Relaxed structures from a DFT study of Cu on In's site in In2O3 (Ia-3)

They can include metastable forms and reference structures, such as a clean host or a free molecule. Learned potentials proposed many of the starting structures, and made any amorphous part.

A periodic cell (CuIn31O48, charge +2, net moment 4 μB), relaxed in DD-RSH-CAM with forces of up to 0.20 eV/Å left:
80
Lattice="0 0 -10.1568 0 10.1568 0 10.1568 0 0" pbc="T T T"
In 7.583 2.25 -10.08
In 2.539 2.872 -10.142
In 5.073 10.148 -10.141
O 9.003 8.888 -9.297
O 3.678 1.346 -9.184
O 6.479 3.764 -9.164
O 1.399 6.467 -9.178
O 9.23 1.347 -9.01
O 1.155 9.32 -8.859
O 0.959 3.685 -8.813
O 8.776 6.089 -8.768
O 6.032 6.534 -8.828
O 3.953 8.76 -8.8
O 6.436 0.967 -8.732
O 3.717 4.105 -8.743
In 5.065 2.565 -7.944
In 10.131 7.548 -7.937
In 2.902 0.047 -7.58
In 7.998 0.014 -7.643
In 2.207 5.082 -7.605
In 7.249 5.109 -7.599
In 0.018 2.546 -7.311
In 5.045 7.623 -7.277
O 1.352 0.962 -6.508
O 8.81 4.117 -6.521
O 3.723 6.063 -6.489
O 9.169 8.745 -6.461
O 6.427 9.188 -6.525
O 4.108 1.434 -6.417
O 6.05 3.674 -6.428
O 0.971 6.494 -6.422
O 8.77 1.365 -6.14
O 1.416 3.724 -6.062
O 6.476 6.437 -6.06
O 3.652 8.825 -6.046
In 0.006 0.005 -5.088
In 5.076 0.007 -5.095
In 2.549 2.213 -5.074
In 7.622 2.889 -5.109
In 0.004 5.082 -5.083
In 5.074 5.083 -5.08
In 2.538 7.276 -5.06
In 7.604 7.963 -5.103
O 6.505 1.338 -4.124
O 3.672 3.732 -4.1
O 8.742 6.46 -4.112
O 1.394 8.813 -4.085
O 0.979 1.423 -3.726
O 9.199 3.669 -3.746
O 6.438 4.095 -3.684
O 1.343 6.057 -3.65
O 4.101 6.49 -3.732
O 6.029 8.719 -3.738
O 3.74 0.98 -3.646
O 8.8 9.244 -3.649
In 5.105 2.547 -2.889
In 10.144 7.632 -2.881
In 2.897 5.069 -2.555
In 7.959 5.065 -2.577
In 7.19 10.096 -2.585
In 2.195 0.016 -2.533
In 0.088 2.605 -2.226
In 5.065 7.589 -2.196
O 9.008 0.701 -1.428
O 1.373 4.102 -1.403
O 6.424 6.03 -1.431
O 9.191 6.448 -1.362
O 3.742 9.185 -1.414
O 6.188 1.397 -1.349
O 4.118 3.631 -1.34
O 0.918 8.843 -1.306
O 8.764 3.624 -1.008
O 3.646 6.419 -0.983
O 1.345 1.31 -0.91
O 6.514 8.795 -0.928
Cu 0.075 0.03 -0.063
In 7.617 7.221 -0.054
In 2.499 7.953 -0.06
In 0.009 5.071 -0.008
In 5.055 5.084 0.001

A periodic cell (CuIn31O48, charge +1, net moment 3 μB), relaxed in HSE06 with forces of up to 0.15 eV/Å left:
80
Lattice="0 0 -10.1568 0 10.1568 0 10.1568 0 0" pbc="T T T"
In 5.073 10.154 -10.153
In 7.657 2.168 -10.137
In 2.52 2.859 -10.138
O 8.731 8.989 -9.488
O 3.668 1.337 -9.187
O 6.523 3.732 -9.18
O 1.439 6.436 -9.175
O 9.271 1.343 -8.855
O 0.962 3.691 -8.805
O 6.039 6.495 -8.826
O 4.035 8.739 -8.812
O 1.197 9.253 -8.835
O 6.444 0.963 -8.733
O 3.732 4.086 -8.732
O 8.819 6.184 -8.736
In 5.088 2.539 -7.954
In 0.094 7.591 -7.922
In 2.849 0.01 -7.637
In 7.969 0.061 -7.591
In 2.22 5.06 -7.597
In 7.277 5.093 -7.616
In 0.019 2.532 -7.296
In 5.057 7.621 -7.281
O 1.347 0.956 -6.489
O 8.826 4.122 -6.522
O 3.742 6.045 -6.495
O 9.177 8.754 -6.544
O 6.428 9.193 -6.501
O 4.104 1.415 -6.426
O 6.057 3.659 -6.422
O 1 6.49 -6.393
O 8.754 1.363 -6.058
O 6.49 6.428 -6.063
O 3.642 8.815 -6.054
O 1.422 3.716 -6.045
In 0.012 0.004 -5.083
In 2.553 2.191 -5.067
In 7.616 2.89 -5.081
In 0.009 5.063 -5.06
In 5.079 5.07 -5.078
In 7.599 7.956 -5.094
In 5.07 10.154 -5.07
In 2.554 7.272 -5.049
O 6.512 1.335 -4.105
O 3.664 3.729 -4.1
O 8.738 6.431 -4.12
O 1.408 8.809 -4.089
O 0.971 1.423 -3.708
O 9.185 3.642 -3.728
O 6.424 4.099 -3.661
O 4.109 6.489 -3.733
O 6.05 8.734 -3.708
O 8.8 9.195 -3.718
O 3.73 0.965 -3.64
O 1.337 6.05 -3.63
In 5.091 2.526 -2.876
In 10.139 7.637 -2.878
In 7.966 5.059 -2.559
In 2.164 0.017 -2.516
In 2.882 5.059 -2.534
In 7.297 10.143 -2.529
In 10.145 2.516 -2.164
In 5.056 7.609 -2.196
O 1.349 4.069 -1.409
O 6.405 6.025 -1.442
O 9.19 6.471 -1.359
O 3.719 9.186 -1.42
O 8.878 0.892 -1.347
O 6.094 1.398 -1.341
O 4.103 3.628 -1.333
O 0.881 8.837 -1.314
O 8.741 3.722 -0.958
O 3.636 6.424 -0.971
O 1.336 1.287 -0.871
O 6.517 8.802 -0.924
Cu 0.026 0.056 -0.056
In 7.588 7.196 -0.053
In 0.014 5.087 -0.005
In 5.06 5.056 0
In 2.487 7.994 -0.036

A periodic cell (CuIn31O48, charge +2), relaxed in DD-RSH-CAM with forces of up to 0.11 eV/Å left:
80
Lattice="0 0 -10.1568 0 10.1568 0 10.1568 0 0" pbc="T T T"
In 7.628 2.174 -10.152
In 2.547 2.899 -10.115
O 8.916 8.91 -9.365
O 3.697 1.367 -9.213
O 6.519 3.733 -9.189
O 1.407 6.487 -9.197
O 9.357 1.244 -8.918
O 1.25 9.357 -8.924
O 6.487 0.971 -8.761
O 0.955 3.697 -8.802
O 8.794 6.138 -8.779
O 6.044 6.521 -8.836
O 4.022 8.771 -8.802
O 3.728 4.118 -8.738
In 5.101 2.564 -7.962
In 0.017 7.628 -7.994
In 2.899 0.054 -7.621
In 2.206 5.101 -7.604
In 7.273 5.106 -7.626
In 7.987 10.144 -7.636
In 0.054 2.548 -7.269
In 5.054 7.619 -7.281
O 1.367 0.955 -6.471
O 8.828 4.117 -6.529
O 3.731 6.065 -6.493
O 9.189 8.753 -6.495
O 6.428 9.181 -6.527
O 4.118 1.43 -6.44
O 6.065 3.676 -6.438
O 0.979 6.519 -6.435
O 8.771 1.366 -6.146
O 6.485 6.43 -6.073
O 3.639 8.828 -6.052
O 1.431 3.728 -6.05
In 0.002 0.002 -5.088
In 5.08 0.002 -5.088
In 2.564 2.206 -5.067
In 7.619 2.887 -5.114
In 0.002 5.08 -5.088
In 5.08 5.08 -5.088
In 2.542 7.273 -5.062
In 7.596 7.955 -5.109
O 6.522 1.333 -4.124
O 3.675 3.731 -4.103
O 8.73 6.432 -4.126
O 1.389 8.794 -4.03
O 0.971 1.408 -3.682
O 9.181 3.642 -3.741
O 6.43 4.096 -3.684
O 4.096 6.485 -3.738
O 6.042 8.73 -3.736
O 8.794 9.205 -3.705
O 3.733 0.979 -3.649
O 1.332 6.044 -3.647
In 5.106 2.542 -2.895
In 10.107 7.613 -2.907
In 7.955 5.059 -2.572
In 7.261 10.107 -2.555
In 2.173 0.017 -2.54
In 2.887 5.054 -2.55
In 10.143 2.532 -2.182
In 5.059 7.596 -2.213
O 6.137 1.389 -1.374
O 1.366 4.023 -1.397
O 6.432 6.042 -1.438
O 9.205 6.463 -1.374
O 3.674 9.189 -1.415
O 8.91 0.804 -1.253
O 4.116 3.639 -1.341
O 0.803 8.915 -1.258
O 8.752 3.674 -0.979
O 3.641 6.428 -0.987
O 6.464 8.794 -0.963
O 1.245 1.25 -0.812
In 7.612 7.261 -0.062
Cu 0.002 0.002 -0.009
In 5.08 0.002 -0.01
In 0.002 5.08 -0.01
In 5.08 5.08 -0.01
In 2.532 7.987 -0.025

A periodic cell (CuIn31O48, charge +2, net moment 4 μB), relaxed in DD-RSH-CAM with forces of up to 0.13 eV/Å left:
80
Lattice="0 0 -10.1568 0 10.1568 0 10.1568 0 0" pbc="T T T"
In 7.579 2.251 -10.084
In 2.534 2.878 -10.143
O 8.842 8.844 -9.265
O 3.693 1.361 -9.197
O 6.482 3.766 -9.171
O 1.396 6.545 -9.168
O 9.226 1.333 -8.996
O 0.958 3.706 -8.812
O 3.713 4.12 -8.751
O 8.786 6.047 -8.774
O 6.041 6.534 -8.829
O 3.965 8.752 -8.819
O 6.422 0.978 -8.741
O 1.176 9.499 -8.745
In 5.07 2.58 -7.954
In 10.075 7.559 -7.955
In 7.973 10.131 -7.673
In 2.965 0.068 -7.583
In 2.201 5.095 -7.604
In 7.255 5.102 -7.607
In 0.012 2.538 -7.311
In 5.05 7.614 -7.281
O 1.345 0.927 -6.538
O 8.812 4.108 -6.519
O 3.72 6.067 -6.488
O 6.421 9.178 -6.532
O 4.119 1.447 -6.412
O 6.053 3.674 -6.433
O 0.961 6.496 -6.432
O 9.182 8.738 -6.441
O 8.764 1.351 -6.149
O 1.415 3.708 -6.065
O 6.484 6.431 -6.068
O 3.652 8.83 -6.049
In 0.002 0.002 -5.088
In 5.08 0.002 -5.088
In 2.55 2.207 -5.072
In 7.626 2.88 -5.115
In 0.002 5.08 -5.088
In 5.08 5.08 -5.088
In 2.534 7.281 -5.061
In 7.61 7.954 -5.104
O 6.508 1.331 -4.127
O 3.676 3.729 -4.108
O 8.745 6.452 -4.111
O 1.396 8.81 -4.027
O 6.041 8.714 -3.764
O 0.978 1.422 -3.735
O 9.199 3.665 -3.744
O 6.441 4.094 -3.688
O 1.348 6.053 -3.657
O 4.107 6.487 -3.743
O 3.739 0.982 -3.644
O 8.816 9.233 -3.638
In 5.11 2.547 -2.895
In 10.148 7.622 -2.865
In 2.905 5.059 -2.569
In 7.959 5.066 -2.572
In 7.196 10.092 -2.593
In 2.187 0.029 -2.503
In 0.085 2.602 -2.221
In 5.09 7.581 -2.222
O 8.985 0.662 -1.43
O 6.195 1.408 -1.357
O 1.374 4.114 -1.402
O 6.447 6.04 -1.425
O 9.202 6.455 -1.364
O 3.738 9.183 -1.435
O 4.12 3.626 -1.347
O 0.934 8.828 -1.18
O 8.764 3.615 -1.008
O 3.679 6.395 -1.005
O 6.467 8.799 -0.979
O 1.319 1.317 -0.911
In 2.582 7.91 -0.092
Cu 0.002 0.002 -0.009
In 5.08 0.002 -0.01
In 0.002 5.08 -0.01
In 5.08 5.08 -0.01
In 7.626 7.282 -0.033

A periodic cell (CuIn31O48, charge +1, net moment 1 μB), relaxed in DD-RSH-CAM:
80
Lattice="0 0 -10.1568 0 10.1568 0 10.1568 0 0" pbc="T T T"
In 5.072 10.152 -10.155
In 7.656 2.167 -10.144
In 2.523 2.862 -10.137
O 8.729 8.998 -9.502
O 3.675 1.34 -9.185
O 6.519 3.728 -9.178
O 1.434 6.44 -9.174
O 9.278 1.329 -8.86
O 0.965 3.697 -8.801
O 6.037 6.487 -8.82
O 4.028 8.746 -8.804
O 1.183 9.256 -8.848
O 6.453 0.965 -8.74
O 3.731 4.084 -8.737
O 8.816 6.198 -8.744
In 5.089 2.539 -7.955
In 0.104 7.581 -7.911
In 2.857 0.011 -7.633
In 7.968 0.073 -7.58
In 2.22 5.057 -7.596
In 7.274 5.096 -7.615
In 0.021 2.531 -7.295
In 5.055 7.619 -7.277
O 9.176 8.761 -6.556
O 1.353 0.954 -6.485
O 8.821 4.121 -6.517
O 3.738 6.046 -6.487
O 6.432 9.192 -6.493
O 4.104 1.41 -6.428
O 6.059 3.665 -6.426
O 1.008 6.477 -6.393
O 8.764 1.371 -6.059
O 6.484 6.433 -6.064
O 3.649 8.809 -6.053
O 1.417 3.71 -6.047
In 0.013 0.006 -5.082
In 2.553 2.188 -5.065
In 7.616 2.892 -5.081
In 0.01 5.061 -5.059
In 5.08 5.071 -5.077
In 7.599 7.958 -5.093
In 5.07 10.154 -5.068
In 2.555 7.269 -5.047
O 6.506 1.339 -4.104
O 3.671 3.724 -4.098
O 8.744 6.434 -4.118
O 1.4 8.804 -4.086
O 0.974 1.415 -3.702
O 9.183 3.648 -3.724
O 6.428 4.097 -3.668
O 4.106 6.482 -3.729
O 6.05 8.739 -3.704
O 8.797 9.193 -3.726
O 3.726 0.967 -3.645
O 1.342 6.051 -3.636
In 5.091 2.526 -2.877
In 10.139 7.636 -2.881
In 7.966 5.058 -2.558
In 2.162 0.016 -2.516
In 2.884 5.058 -2.534
In 7.293 10.143 -2.529
In 10.148 2.517 -2.162
In 5.054 7.608 -2.196
O 1.354 4.067 -1.402
O 6.405 6.023 -1.441
O 9.186 6.467 -1.362
O 3.708 9.182 -1.412
O 8.88 0.888 -1.34
O 6.093 1.391 -1.345
O 4.101 3.635 -1.337
O 0.872 8.851 -1.31
O 8.75 3.718 -0.959
O 3.64 6.428 -0.974
O 1.333 1.292 -0.867
O 6.504 8.795 -0.928
Cu 0.036 0.068 -0.062
In 7.576 7.189 -0.061
In 0.016 5.087 -0.007
In 5.059 5.056 -0.002
In 2.488 7.995 -0.034
